In the lab, unstrained Pd2Si (P-62m) shows a volume of 13.94 Å³/atom (diffraction). Calculations on Pd2Si (Fm-3m) (+1% biaxial strain in the (001) plane) with PBE yield an atomic volume of 15.7 A^3/atom.
With rev-vdW-DF2, we obtain for NbWS2Te2 (P-6m2) (-1.2% biaxial strain in the (0001) plane) a lattice constant a of 3.373 Å, a c-axis length of 13.12 Å, a calculated density of 7.660 g cm⁻³, a mean nearest-neighbor separation of 2.607 Å, a smallest first-neighbour distance of tungsten of 2.725 Å and a maximum distance from W to its first-shell neighbors of 2.725 Å.
With TPSS, we obtain for h-BN (P63/mmc) (+1% biaxial strain in the (0001) plane) (remark: doubtful) a harmonic average of the effective mass of holes over crystal directions of 0.948 m_e.
With PBE, we obtain for Ba$_4$SrZr$_5$O$_{15}$ (#65) (+2.25% biaxial strain in the (001) plane) an electron band mass of 0.53 m_e.
With PBE, we obtain for MnFe$_6$Co (#123) (-1.5% biaxial strain in the (001) plane, other dimensions held) a density of states within about 0.2 eV of the Fermi energy of 0.852 states/eV per atom, a spin polarisation in the vicinity of the Fermi level of 26.56 %, a highest spin moment of any atom of 2.289 μB and an average in-plane stress (tensile positive) of -6.884 GPa.
Calculations on LaZn3Si2 (P6/mmm) (started as P63/m) with r2SCAN yield a density of states within about 0.4 eV of the Fermi energy of 0.435 states/eV per atom and a structural energy difference relative to the P6/mmm form of 4.93 meV per atom.
With LDA, we obtain for Ti$_4$VCN$_4$ (#160) (-0.75% biaxial strain in the (0001) plane) an atomic volume of 9.0 A^3/atom.
With PW91, we obtain for Hf$_2$Zr$_2$CN$_2$ (#160) (+0.75% biaxial strain in the (0001) plane) a density of states within about 0.2 eV of the Fermi energy of 0.427 states/eV per atom.
With PBE+D3, we obtain for AlCl3 (No. 12) (-1.2% isotropic strain within the (001) plane) a harmonic average of the effective mass of holes over crystal directions of 1.561 m_e, an E$_{strain}$ of 2.079 meV per atom and an average in-plane stress (tensile positive) of -1.256 GPa.
With GFN1-xTB (tight binding), we obtain for GeSi9 (I-4) an atomic volume of 22.2 A^3/atom.
Calculations on In$_2$Ga$_3$AlSb$_6$ (#156) (+0.5% biaxial strain in the (0001) plane) with PET-MAD-S 1.6 (machine-learned potential) yield an E$_{strain}$ of 0.525 meV per atom and an average in-plane stress (tensile positive) of 0.528 GPa.
In experiments on Zn3P2 (P42/nmc), the formation enthalpy is -165.3 kJ/mol (298 K). With SCAN, we obtain for trizinc diphosphide (Zn$_3$P$_2$) (#224) (remark: doubtful: it includes the strain energy of another functional's geometry) a ΔE$_f$ of -0.04 eV per atom.
With PBE, we obtain for AgCuAl$_6$ (#123) (+1.6% biaxial strain in the (001) plane, other dimensions held) a density of states within about 0.2 eV of the Fermi energy of 0.358 states/eV per atom.
In experiments on InN (P63mc), the volume is 15.39 Å³/atom (diffraction). With PBEsol, we obtain for rock-salt indium mononitride an atomic volume of 12.5 A^3/atom.
In the lab, AlSb (F-43m) shows a band gap of 1.62 eV (300 K). With GW (G0W0 from PBE), we obtain for wurtzite aluminium antimonide (#186) a theoretical band gap E$_g$ of 1.73 eV.
Calculations on CaYAsS (#123) with r2SCAN yield an atomic volume of 24.0 A^3/atom.